SrMgF4 (strontium magnesium fluoride) [P21] by LAK => unit-cell parameter a 7.441 Å, cell length b 16.934 Å, cell parameter along the c axis 7.817 Å, crystallographic angle β 105.08 degrees
ErCl3 (erbium(III) chloride) [C2/m] by r²SCAN+D3 => volume 29 Å^3/atom
CuCdSe2O6 [P21/c] by r²SCAN+rVV10 => volume 14 Å^3/atom; vs measured: volume 14.13 Å³/atom (293 K, diffraction)
B2 RuAl [Pm-3m] by rVV10 => effective isotropic shear modulus μ 103 GPa, isotropic modulus of elasticity E 265 GPa, isotropic Poisson's ratio 0.279, elastic stiffness coefficient c11 309 GPa, elastic stiffness coefficient c12 144 GPa, elastic stiffness coefficient c13 144 GPa; vs measured: shear modulus 106 GPa (polycrystal, experimental column of Table 8), Young's modulus 271 GPa (polycrystal, experimental column of Table 8), Poisson's ratio 0.28 (polycrystal, experimental column of Table 8)
BiAgP2S6 [P-1] by r2SCAN meta-GGA (remark: it relaxed far from the starting structure) => unit-cell parameter a 6.456 Å, cell length b 7.349 Å, cell parameter along the c axis 9.812 Å, unit-cell parameter α 93.89 degrees, crystallographic angle β 90.29 degrees, γ 96.14 degrees; vs measured: a = 6.383, b = 7.144, c = 9.537 Å (single crystal, 298 K, single-crystal X-ray diffraction, on the paper's own axes)
vacancy-ordered double perovskite cesium hexaiodostannate by HSEsol => volume 44 Å^3/atom; vs measured: volume 43.67 Å³/atom (293 K, diffraction)
double perovskite EuBa2SbO6 by RPBE => E_form -2.3 eV atom⁻¹
Ni2Ti4O [Fd-3m] by optB88-vdW => unit-cell parameter a 11.292 Å; vs measured: a = 11.3 Å (E9_3)
half-Heusler SnPdHf by PBE0 => volume 21 Å^3/atom; vs measured: volume 20.83 Å³/atom (diffraction)
rock-salt NaCl [Fm-3m] by HSE06+D3 => transverse optical phonon frequency at the Γ point 188 1/cm; vs measured: zone-centre TO phonon 164 cm⁻¹ (300 K, reststrahlen frequency)
TbMnO3 [Pnma] by MS2 => E_form -2.8 eV atom⁻¹
rhombohedral titanium(III) fluoride by RPBE => magnetization M 0.2 μ_B/atom
rock salt thorium monocarbide [Fm-3m] by revPBE => unit-cell parameter a 5.369 Å; vs measured: a = 5.338 Å (NaCl type)
YNiSi3 [Cmmm] by PBE0 => volume 16 Å^3/atom; vs measured: YNiSi3 (Amm2): volume 16.59 Å³/atom (diffraction)
L12-ordered PtFe3 by AM05 (remark: in its own antiferromagnetic order) => magnetization M 0.0 μ_B/atom; vs measured: saturation moment per atom 2.2 μB (Cu3Au (L1_2) type, ordered, extrapolated to 0 K, magnetization)
colquiriite-type lithium strontium aluminum fluoride by HSE06 hybrid DFT => unit-cell parameter a 5.095 Å, cell parameter along the c axis 10.290 Å; vs measured: a = 5.084, c = 10.21 Å (LiCaAlF6 type)
CdNa2Ge2S6 [Cc] by PBE0 => unit-cell parameter a 7.436 Å, cell length b 12.708 Å, cell parameter along the c axis 11.678 Å, crystallographic angle β 98.94 degrees
beryllonite (sodium beryllium phosphate) [P21/c] by DFT (PBE) (remark: of the electrons alone, at long wavelengths) => index of refraction (n) 1.59, refractive index anisotropy (Δn) 0.0103; vs measured: refractive index 1.558 (beryllonite, at 589 nm, single listed index), size of the birefringence 0.009 (beryllonite, single crystal, at 589 nm)
magnesium aluminum oxide spinel by revPBE => unit-cell parameter a 8.219 Å; vs measured: a = 8.09 Å (diffraction)
B20 RuGe [P213] by vdW-DF2 => E_form 0.0 eV atom⁻¹
W5Si3-type Cr5Si3 by BLYP => magnetization M 0.0 μ_B/atom
Nb3Ir [Pm-3n] by rVV10 => E_form -0.4 eV atom⁻¹
cubic KTO by AM05 => longitudinal wave velocity vl 7.28 km s⁻¹, shear sound velocity 4.28 km s⁻¹, θD 599 K; vs measured: Debye temperature 594 K (cubic perovskite, from elastic constants)
hcp Re [P63/mmc] by rev-vdW-DF2 => volume 15 Å^3/atom; vs measured: volume 14.71 Å³/atom (diffraction)
D022 TaPd3 [I4/mmm] by vdW-DF3-opt2 => volume 15 Å^3/atom; vs measured: volume 15.01 Å³/atom (diffraction)
Li2SO4·H2O [P21] by r²SCAN0 => high-frequency dielectric constant 2.11
LiV3O8 (lithium trivanadate) [P21/m] by PBE+U (remark: without LO-TO splitting) => highest Γ-point phonon frequency 1024 1/cm
AgTe [Pnma] by optB88-vdW (remark: it relaxed far from the starting structure) => unit-cell parameter a 20.128 Å, cell length b 8.999 Å, cell parameter along the c axis 4.757 Å; vs measured: a = 20.1, b = 8.882, c = 4.614 Å (diffraction, on the paper's own axes)
SnAg2BaS4 [I222] by vdW-DF3-opt2 => theoretical min. direct gap 0.75 eV
infinite-layer NiLaO2 by PBE+D3 => B0 155 GPa
rutile magnesium fluoride by DFT (PBE) => volume 11 Å^3/atom; vs measured: volume 10.73 Å³/atom (diffraction)
LuMnO3 [P63cm] by PBE0 => magnetization M 0.3 μ_B/atom